Simulation summary

Crystal & Space group & System & Theory & Remark & Result & measured \\
\hline
Cs$_{2}$KMoCl$_{6}$ & Fm$\bar{3}$m & - & MACE-MPA-0 (machine-learned potential) & - & formation energy -1.7 eV per atom & - \\
cubic aluminum nitride & F$\bar{4}$3m & biaxial ε$_{∥}$ = -1%, (001) plane & evGW0@r2SCAN & - & calculated lowest direct bandgap 6.503 eV & AlN (F-43m): smallest direct gap = 5.93 eV (film, spectroscopic ellipsometry) \\
Na$_{2}$HgO$_{2}$ & I4/mmm & ε_[100] = -0.5%, uniaxial & PBEsol+D3 & - & ΔE vs. the undeformed cell 0.083 meV per atom; uniaxial stress σ (positive in tension) -0.372 GPa & - \\
Rb₄OBrI & #107 & on the lattice of K4OBrI & DFT (PBEsol) & doubtful & ε(0) 7 & - \\
Ti$_{6}$ZnSi & Pm$\bar{3}$ & - & hybrid DFT (HSE06) & - & formation energy -0.2 eV per atom & - \\
MgHgS$_{2}$ & Pmc2$_{1}$ & - & HSEsol & - & calculated electronic band gap 2.2 eV & - \\
orthorhombic lanthanum indate & - & - & DFT (PBEsol) & - & formation energy -2.6 eV per atom & - \\
HgGeF$_{6}$ & R$\bar{3}$m & at the lattice parameters of HgHfF$_{6}$ & DFT (r2SCAN) & doubtful: it relaxed to a cell whose proportions differ from the given one's by over 8% & ε(0) 6 & - \\
InAl$_{3}$Sb$_{4}$ & I$\bar{4}$2m & - & DFT (PBEsol) & - & volume 30 A^3/atom & - \\
HfVAl & P4/nmm & at the lattice parameters of HfVGa & DFT (PBEsol) & - & average distance from each atom to its closest neighbor 2.630 Å; mean distance between the aluminum site and the 9 closest atoms 2.671 Å & - \\
ZrTiPtSe6 & P3m1 & - & HSE06+D3(BJ) & - & formation energy -1.1 eV per atom & - \\
MoPt2-type VPt2 & Immm & +1% biaxial strain in the (001) plane & hybrid DFT (HSE06) & - & lowest ω$_{opt}$(Γ) (< 0 if imaginary) 107.2 cm⁻¹ & - \\